GGA-PBEsol gives hexagonal La2O3 (space group P-3m1) (+1% uniaxial strain along [11-20]) (remark: without LO-TO splitting) a maximum zone-center phonon frequency (no LO-TO splitting) of 439 1/cm. When unstrained La2O3 (P-3m1) is measured, the highest zone-centre phonon is 408 cm⁻¹ (single crystal, Raman spectroscopy). GGA-PBEsol gives MoNi5Al4 (space group P4/mmm) a density of states within about 0.2 eV of the Fermi energy of 0.598 states/eV per atom. PET-OMAD-S (machine-learned potential) predicts that Mo2Ru3 (space group P3m1) has a polycrystalline shear modulus in the Voigt-Reuss-Hill approximation of 34.46 GPa, a polycrystalline Young's modulus (Hill) of 99.39 GPa, an elastic constant C11 of 409.5 GPa, an elastic constant C12 of 265.6 GPa, an elastic constant C13 of 182.8 GPa and an elastic constant C33 of 497.6 GPa. r²SCAN+rVV10 predicts that Ag9Al5Ga (space group R3) (remark: doubtful) has a density of states within about 0.4 eV of the Fermi energy of 0.251 states/eV per atom. HSE gives TiPt2Al5 (space group I4/mmm) (+2.4% uniaxial strain along [100], other dimensions held) a density of states within about 0.2 eV of the Fermi energy of 0.261 states/eV per atom, a strain energy of 5.716 meV per atom and a uniaxial tensile stress (negative in compression) of 4.971 GPa. PET-OMAD-S (machine-learned potential) predicts that LaB4C4 (space group P-6m2) has an E_f of -0.04 eV per atom. GGA-PBEsol predicts that NbMn4Mo5 (space group P4/mmm) has a mean atomic volume of 13.7 Å³ per atom. DD-r²SCANH predicts that C2H6Mg (space group P21/c) has a calculated E_g of 6.40 eV. r²SCAN predicts that Ba2Ni4Zn3Ga (space group P-4m2) has a crystallographic density D_x of 6.809 g/cc, a mean nearest-neighbour (NN) spacing of 2.617 angstrom, a length of lattice vector a of 4.328 angstrom, a c-axis length of 10.10 angstrom and a mean first-shell distance at the Ni site of 2.487 angstrom. r²SCAN+D3(BJ) predicts that BiS2 (space group C2/m) (remark: doubtful) has a hole conductivity effective mass (directional harmonic mean) of 0.403 m_0. r²SCAN gives Ba2RuPdZn (space group Imm2) a mean atomic volume of 25.3 Å³ per atom. HSE12 predicts that Ag3AuIn8 (space group I4122) has a calculated E_g of 0.00 eV.